RbRu2Ge2 in #70 by DFT (PBE) → theoretical bandgap energy 0.0 eV
SnS2 in I-42d by GW (G0W0@PBE) → theoretical lowest direct band-gap energy E_dir 2.638 eV [observed: SnS2 (CdI2 type, P-3m1): smallest direct gap 2.88 eV (single crystal, forbidden direct transitions, optical absorption)]
Al6P5As in #156, pressure: 2 GPa by HSE06@PBE → theoretical lowest direct band-gap energy E_dir 3.000 eV
ordered W0.5Mo0.5O3 in #25, uniaxially strained by -0.75% along [001] by DFT-LDA → atomic volume 13 A^3/atom
6H-silicon carbide in #186, initialized in form 2 of P63mc by r2SCAN meta-GGA (remark: doubtful: it includes the strain energy of another functional's geometry) → energy relative to the P-6m2 phase -509.6 meV/atom
Cu3SiTe in #47 by DFT (PBE) → formation energy 0.3 eV atom⁻¹
GaB4P5 in #8, +2.4% equibiaxial strain in (001), other strain components zero by PET-OMat-S (machine-learned potential) → E(ε) − E(0) 14.72 meV/atom, average in-plane normal stress (+ tensile, − compressive) 7.090 GPa
BaPb2Sn3O9 in #123, +2% biaxial strain parallel to (001) by DFT (PBE) → CBM effective mass 0.18 m0
WNi2Al in #225, in the TiNi2Al lattice by DFT (PBE) → mean nearest-neighbour distance 2.553 Å, average of the 8 shortest interatomic distances from the W site 2.553 Å
Sc4AlN5 in I4/mmm by r2SCAN meta-GGA (remark: without LO-TO splitting) → top zone-centre optical mode 795 cm^-1
scandium tantalate (ScTaO4) in #36, uniaxially strained by +2.4% along [100], zero transverse strain by r2SCAN meta-GGA → mean nearest-neighbour distance 1.972 Å, shortest Sc nearest-neighbour distance 2.096 Å, longest Sc–X distance (X = first-shell neighbor) 2.607 Å
yttria (Y2O3) in #11 by DFT (PBE) → compression modulus 136 GPa [observed: Y2O3 (Ia-3): bulk modulus 146 GPa (powder, equation of state)]
Ge4SnC3 in #156 by DFT (PBE) → lattice constant a 3.514 Å, cell parameter along the c axis 12.12 Å, volumetric mass density 5.704 g/cm³, mean nearest-neighbour distance 1.997 Å, shortest Sn nearest-neighbour distance 2.184 Å, longest Sn–X distance (X = first-shell neighbor) 2.184 Å
C54 titanium disilicide, uniaxially strained by -1% along [001] by DFT (PBEsol) → atomic volume 14 A^3/atom [observed: unstrained TiSi2 (Fddd): volume 14.14 Å³/atom (diffraction)]
rutile rhodium dioxide by DFT (PBEsol) → DOS within ~0.2 eV of E_F 0.593 states/eV per atom, orientationally averaged unscreened plasma frequency 3.747 eV, unscreened plasma energy in the basal plane 3.903 eV, unscreened plasma frequency along c 3.413 eV, mean ρ_0 × λ over crystal directions 11.03 10⁻¹⁶ Ω m², ρ_0λ within the basal plane 10.69 10⁻¹⁶ Ω m²
Y2InGaSe6 in P-3m1 by PET-MAD-S 1.6 (machine-learned potential) (remark: without LO-TO splitting) → top zone-centre optical mode 275 cm^-1
MgZnSi2N4 in Pc, +1.2% uniaxial strain along [010] by vdW-DF2 → reciprocal of the direction-averaged inverse hole effective mass 1.201 m0
CuPt-ordered In0.5Ga0.5Sb by DFT (PBE) (remark: doubtful) → Debye temperature derived from elastic moduli 204.9 K
LaScAlBiO6 in #6 by DFT (PBEsol) → average of the 5 shortest interatomic distances from the Al site 1.882 Å
Co2NiSi6 in #71, pressure: 15 GPa by DFT (PBE) → longest Ni–X distance (X = first-shell neighbor) 2.291 Å, ΔV/V_0 -7.066 %
B2 ScRu in #221, uniaxially strained by +3% along [110], zero transverse strain by SevenNet-l3i5 (machine-learned potential) → lowest zone-center optical phonon frequency (negative if imaginary) 155.3 cm^-1
Fe3Co3Mg2C2 in P4mm, -0.5% uniaxial strain along [110] by DFT (PBEsol) → magnetization M 0.5 μB/atom
Ge3N2P2 in #11 by DFT (PBEsol) → formation energy 0.2 eV atom⁻¹
Ba2ZrSnO6 in #123 by DFT (PBEsol) → atomic volume 14 A^3/atom
ordered Ga0.25Al0.75S in #121, pressure: 7.5 GPa by rev-vdW-DF2 → atomic volume 18 A^3/atom
ordered NiGe0.125Si0.875 in #146 by MACE-MPA-0 (machine-learned potential) → atomic volume 11 A^3/atom
V3As2Se3 in #189 by DFT (PBEsol) (remark: not the ground state) → DOS within ~0.2 eV of E_F 0.782 states/eV per atom, spin polarization near E_F 37.98 %, largest local spin magnetic moment μ_spin 0.920 μB
AgInPBr in #10, pressure: 1.5 GPa by DFT-LDA → DOS within ~0.4 eV of E_F 0.285 states/eV per atom
In4Al2P3Sb3 in #8, -1.5% biaxial strain parallel to (001) by DFT (PBEsol) → atomic volume 27 A^3/atom
TaNbN in #8, +0.8% biaxial strain parallel to (001) by DFT (PBEsol) → DOS within ~0.2 eV of E_F 0.379 states/eV per atom, E(ε) − E(0) 2.094 meV/atom, average in-plane normal stress (+ tensile, − compressive) 3.427 GPa
Pb3Zr2TiO9 in #6 by optB86b-vdW (remark: doubtful: it includes the strain energy of another functional's geometry) → formation energy -2.7 eV atom⁻¹
TmAgGe in #189, -4.5% biaxial strain parallel to (0001) by DFT-LDA → atomic volume 18 A^3/atom